DFT results

InF3 (R-3c), at 5 GPa
functional: HSE06@PBE
calculated band gap: 6.4 eV
measured: InF3 (R-3c) at ambient pressure: band gap 8.2 eV

Y2InGaO6 (P-6m2), on the lattice of Sc2InGaO6
functional: DFT (PBE)
lowest optical phonon at the zone centre (negative if imaginary): -49.52 cm⁻¹

Ti (titanium) (#191)
functional: DFT (PBEsol)
density of states within about 0.2 eV of the Fermi level: 0.935 states/eV per atom
mean Fermi velocity: 2.155 10⁵ m/s

Al3AsPSb (#44)
functional: r2SCAN meta-GGA
remark: doubtful
electron effective mass: 0.34 m_e

Li2IrO3 (lithium iridate) (#12), +3% uniaxial strain along [001]
functional: r2SCAN meta-GGA
largest spin moment on one atom: 0.585 μB
measured: Li2IrO3 (Fddd): ordered moment 0.47 μB (for Ir, for a moment that rotates on an ellipse, at 5.6 K, by neutron diffraction, on a powder)

Ga2AlN3 (P3m1), -2% uniaxial strain along [11-20]
functional: HSE06@PBE
calculated smallest direct gap: 3.633 eV
measured: Ga2AlN3 (alloy, P63mc): band gap 4.09 eV (film, photoluminescence peak)

Rh3Ti (#221)
functional: DFT (PBE)
density of states within about 0.2 eV of the Fermi level: 0.861 states/eV per atom
mean Fermi velocity: 4.245 10⁵ m/s

CSi7 (#38), -3.6% biaxial strain in the (001) plane
functional: MS2
density of states within about 0.2 eV of the Fermi level: 0.065 states/eV per atom

Na6Te2O8FCl (Fm-3m)
functional: SevenNet-l3i5 (machine-learned potential)
remark: without LO-TO splitting
highest zone-center phonon: 776 cm-1

IrCo3Si4 (R3), -1% uniaxial strain along [0001]
functional: r2SCAN meta-GGA
volume: 11 Å³/atom

Ba3O9Ru2Zr (#164)
functional: DFT (PBE)
remark: doubtful
largest spin moment on one atom: 1.069 μB

GaInSSe (#156)
functional: HSE06 hybrid DFT
calculated band gap: 1.4 eV

FeNi2Pd (#160), -3% uniaxial strain along [0001]
functional: WC
density of states within about 0.2 eV of the Fermi level: 1.266 states/eV per atom
mean Fermi velocity: 2.461 10⁵ m/s
spin polarisation near the Fermi level: -72.55 %
largest spin moment on one atom: 2.839 μB

B4N3P (#38)
functional: vdW-DF2
hole mass (harmonic mean over directions): 0.360 m_e

4H-carborundum, started as P63mc (form 1)
functional: DFT (PBE)
energy relative to the P3m1 structure: 0.39 meV/atom

fcc copper
functional: PBE+D3(BJ)
transverse speed of sound in a polycrystal: 2.551 km/s
elastic Debye temperature: 377.1 K
measured: transverse speed of sound 2.304 km/s (fcc, resonant ultrasound spectroscopy), Debye temperature 345 K (0 K, from elastic constants)

HfO3Sn, free-standing 2D crystal
functional: HSE06@PBE
ionization potential: 6.2 eV

Nb2NiO8Sn (#12)
functional: DFT-LDA
volume: 13 Å³/atom

Tm5Ni2B3 (R-3m)
functional: DFT (PBE)
formation energy: 0.1 eV/atom

breithauptite (nickel monoantimonide), -2% biaxial strain in the (0001) plane
functional: MACE-MPA-0 (machine-learned potential)
energy relative to the unstrained cell: 10.49 meV/atom
mean in-plane stress, positive in tension: -4.777 GPa

FeGa2S4 (iron thiogallate), free-standing 2D crystal
functional: PBE+rVV10L
remark: not the ground state
density of states within about 0.2 eV of the Fermi level: 0.598 states/eV per atom
spin polarisation near the Fermi level: -44.75 %
largest spin moment on one atom: 3.229 μB

wurtzite GaSb (P63mc)
functional: DFT (PBEsol)
volume: 29 Å³/atom

HfN3NbTi (#156)
functional: DFT-LDA
lattice constant a: 3.071 Å
lattice constant c: 7.504 Å
density: 9.787 g/cm³
mean distance to the nearest neighbour: 2.151 Å

cubic barium zirconium oxide
functional: DFT (PBEsol)
calculated band gap: 3.1 eV
measured: band gap 5.1 eV (powder, UV-vis diffuse reflectance)